We ran LDA on Mg2Zn3O5 in I-4m2 (at 6 GPa) and found that its volume per atom is 11.2 A^3/atom.
As measured, Ba2LaNbO6 (C2/m) has a volume of 16.10 Å³/atom (diffraction). We ran SevenNet-0+D3(BJ) (machine-learned potential) on monoclinic Ba2LaNbO6 in #12 and found that its volume per atom is 16.4 A^3/atom.
We ran PET-OMat-S (machine-learned potential) on tetragonal SmSbTe in #129 and found that its volume per atom is 29.4 A^3/atom.
In experiments on PbBi2Nb2O9 (I4/mmm) at ambient pressure, the volume is 13.78 Å³/atom (diffraction). We ran PBE+D3(BJ) on tetragonal PbBi2Nb2O9 (at p = 8 GPa) and found that its volume per atom is 12.8 A^3/atom.
When In3NPAs in P3m1 is calculated with LDA, the volume per atom is 22.1 A^3/atom.
Measurements on LuH2 (Fm-3m) find a volume of 10.62 Å³/atom (diffraction). When cubic LuH2 is calculated with rev-vdW-DF2, the volume per atom is 10.3 A^3/atom.
We ran GGA-PBEsol on orthorhombic Nb2CN in #44 and found that its volume per atom is 10.9 A^3/atom.
When AuHgPb8 in C222 is calculated with r2SCAN+rVV10, the volume per atom is 29.2 A^3/atom.
Measurements on unstrained SiO2 (P3121) find a volume of 12.62 Å³/atom (diffraction). When orthorhombic SiO2 in #40 (-1% (100) biaxial strain) is calculated with MACE-MPA-0 (machine-learned potential), the volume per atom is 15.6 A^3/atom.
When orthorhombic CuInSnO4 in #26 (at p = 2.5 GPa) is calculated with r²SCAN, the volume per atom is 11.8 A^3/atom.
When orthorhombic Ru3Ir in #25 (+4.5% (001) biaxial strain) is calculated with GGA-PBE, the volume per atom is 14.8 A^3/atom.
Experimentally, unstrained SiC (R3m) has a volume of 10.33 Å³/atom (diffraction). When orthorhombic SiC in #44 (-1.5% (001) biaxial strain) is calculated with PET-OMat-S (machine-learned potential), the volume per atom is 10.8 A^3/atom.